At the DFT (PBE) level, VNa2F6 [P-31m] shows an electronic DOS in a window of about ±0.2 eV centered on the Fermi energy of 0.684 states/eV per atom, a spin polarization near the Fermi level of 100 %, a max. atomic spin moment m_s of 0.966 μB and an energy relative to the P-3m1 phase of -51.90 meV/atom.
At the PET-OMat-S (machine-learned potential) level, Mn2NdSi2 [I4/mmm] (-1% [001] uniaxial strain) shows a V/N of 16.4 Å3/atom. Experimentally, unstrained Mn2NdSi2 (I4/mmm) has a volume of 17.17 Å³/atom (diffraction).
According to PET-OMat-S (machine-learned potential), ZnCdSiTe4 [Aem2] has a VRH shear modulus G of 14.91 GPa, a Hill Young's modulus E_H of 37.41 GPa, a maximum phonon frequency at Γ (simulation cell) of 361.2 1/cm and an energy per atom referenced to the I-4 atomic arrangement of 1.772 meV/atom.
At the DFT (PBEsol) level, Fe2AsCl [P-6m2] shows an electronic DOS in a window of about ±0.2 eV centered on the Fermi energy of 0.955 states/eV per atom, a mean carrier speed at the Fermi energy of 1.931 10⁵ m/s, a spin polarization near the Fermi level of -47.62 % and a max. atomic spin moment m_s of 1.868 μB.
At the DFT (PBE) level, MnPb4S2Te3 [C2/m] (under biaxial strain of +3% in the (001) plane) shows a max. atomic spin moment m_s of 4.687 μB.
At the PET-OMat-S (machine-learned potential) level, CdAu2Ca [Fm-3m] shows a VRH shear modulus G of 15.99 GPa, a Hill Young's modulus E_H of 44.15 GPa, an elastic stiffness coefficient c11 of 73.73 GPa, an elastic stiffness coefficient c12 of 55.59 GPa, an elastic stiffness coefficient c44 of 23.37 GPa and a Poisson's ratio (Voigt–Reuss–Hill average) of 0.381.
According to AM05, In4O4SeS [P-6m2] (under biaxial strain of +1% in the (0001) plane) has a V/N of 15.8 Å3/atom.
At the DFT (r2SCAN) level, Al4Mo6Nb5Ta [C2] (under biaxial strain of +1.2% in the (001) plane) shows a strain energy per atom of 5.548 meV/atom and an average in-plane stress (tensile positive) of 4.736 GPa.
According to Stillinger-Weber (force field), ZnHgSeTe [R3m] (under biaxial strain of -3% in the (10-10) plane) (remark: without LO-TO splitting) has a highest optical phonon frequency at Γ of 313 1/cm.
At the DFT (PBE) level, GeHfO4 [Cmmm] (-1.6% [001] uniaxial strain) shows a V/N of 11.3 Å3/atom. Measurements on unstrained GeHfO4 (I41/a) find a volume of 10.34 Å³/atom (diffraction).
According to DFT (PBE), NbHf2Sc [Pmm2] (under biaxial strain of -1.5% in the (001) plane) has an electronic DOS in a window of about ±0.2 eV centered on the Fermi energy of 0.976 states/eV per atom, a mean carrier speed at the Fermi energy of 2.827 10⁵ m/s, a strain energy per atom of 5.537 meV/atom and an average in-plane stress (tensile positive) of -2.636 GPa.
According to DFT (PBEsol), a two-dimensional crystal of Mo2Se3S (remark: doubtful) has an ionization potential of 5.65 eV.
At the DFT (PBE) level, breithauptite (NiSb) [P63/mmc] shows a density of 8.493 g cm⁻³, an average nearest-neighbor distance of 2.608 Å, a unit-cell parameter a of 3.971 Å, a unit-cell parameter c of 5.168 Å and a mean Ni-site bond distance (CN = 8) of 2.620 Å. In the lab, it shows a density of 8.639 g/cm³ (breithauptite, X-ray density) and a = 3.942, c = 5.155 Å (NiAs type (B8), 50 at.% Sb).
According to PET-OMat-S (machine-learned potential), B2 AlCo [Pm-3m] has a bulk modulus B_0 of 176 GPa. Experimentally, it has a bulk modulus of 162 GPa (CsCl type).
According to DFT (PBEsol), CoRh [P-3m1] has an electronic DOS in a window of about ±0.4 eV centered on the Fermi energy of 1.253 states/eV per atom and a max. atomic spin moment m_s of 1.758 μB.
At the PBE+D3(BJ) level, BrF3 [Cmc21] (+1% biaxial strain in (001), no Poisson relaxation) shows a CBM effective mass of 1.52 m_e.
At the PBE0@PBE level, SnMgO2 [P4mm] (cell parameters taken from CdSnO2) shows a computed direct gap E_g,dir of 3.289 eV.
According to MACE-MPA-0 (machine-learned potential), TaVGe2 [R-3m] has a VRH shear modulus G of 54.29 GPa, a Hill Young's modulus E_H of 143.6 GPa, an elastic stiffness coefficient c11 of 220.1 GPa, an elastic stiffness coefficient c12 of 88.75 GPa, an elastic stiffness coefficient c13 of 114.7 GPa and an elastic stiffness coefficient c33 of 151.7 GPa.
According to DFT-LDA, Al2CdSe4 [Fd-3m] (cell parameters taken from CdCr2Se4) has a hole effective mass (harmonic mean over directions) of 0.550 m_e.
At the DFT (r2SCAN) level, Y2Ga2AlInN6 [P1] (+1.6% biaxial strain in the (001) plane, other dimensions held) shows a hole effective mass (harmonic mean over directions) of 1.559 m_e.
At the PBE+D3(BJ) level, orthorhombic tridymite (SiO2) [C2221] (-0.5% [100] uniaxial strain) shows a computed direct gap E_g,dir of 5.520 eV. Experimentally, unstrained SiO2 (P42/mnm) has an optical gap of 8.75 eV (single crystal, 290 K, optical absorption threshold).
According to revPBE+D3, GeSiO4 [C2221] (under biaxial strain of +3% in the (001) plane) has a V/N of 13.8 Å3/atom.
According to Vashishta (force field), wurtzite InP [P63mc] (+2% biaxial strain in (0001), no Poisson relaxation) has a wavenumber of the lowest-lying optical phonon at the Brillouin zone centre (negative if imaginary) of 77.48 1/cm.
According to SevenNet-0+D3(BJ) (machine-learned potential), SnHfSr2O6 [C2/m] has a formation energy from the elements of -2.97 eV/atom.